Simulation summary

Cd2HgBe2S5 (R3m) | HSE | volume per atom: 21 A^3/atom
half-Heusler NbIrGe (F-43m), -1.5% uniaxial strain along [111] | r²SCAN | volume per atom: 18 A^3/atom [experiment: unstrained NbIrGe (Pnma): volume = 15.52 Å³/atom (diffraction)]
B3 aluminum antimonide | TM | volume per atom: 29 A^3/atom [experiment: volume = 28.86 Å³/atom (diffraction)]
HfO2 (P42/nmc), -3.6% biaxial strain in the (001) plane | BEEF-vdW | volume per atom: 11 A^3/atom [experiment: unstrained HfO2 (P21/c): volume = 11.53 Å³/atom (diffraction)]
TiAl (Pnma) | HSE12s | volume per atom: 16 A^3/atom
ZrTi3Pb2O4 (Amm2) | GGA-PBEsol (remark: doubtful) | volume per atom: 15 A^3/atom
rubidium chromium selenide (RbCrSe₂) (I-4m2) | SevenNet-0 (machine-learned potential) (remark: doubtful: it relaxed to a cell whose proportions differ from the given one's by over 8%) | volume per atom: 29 A^3/atom
intermetallic Ru₅Rh₃ (Amm2) | r2SCAN+SOC | volume per atom: 14 A^3/atom
B3AlNSb3 (R3m) | PET-OMAD-S (machine-learned potential) | volume per atom: 17 A^3/atom
B₄P₂AsSb (Amm2) | SCAN+rVV10 | volume per atom: 14 A^3/atom
intermetallic NiAg₂Sn₂ (P-6m2) | HSE | volume per atom: 19 A^3/atom
intermetallic Cu₁₀InSn (C2/m) | r²SCAN | volume per atom: 13 A^3/atom
Mg₆SeTe₅ (R3), +2% biaxial strain parallel to (10-10) | BEEF-vdW | volume per atom: 34 A^3/atom
intermetallic ScRhIn₅ (P4/mmm) | HSE | volume per atom: 22 A^3/atom
intermetallic V₃Mo (Cmcm) | GGA-PBEsol | volume per atom: 13 A^3/atom
Ca₅As₅P₃ (Cm) | r²SCAN | volume per atom: 24 A^3/atom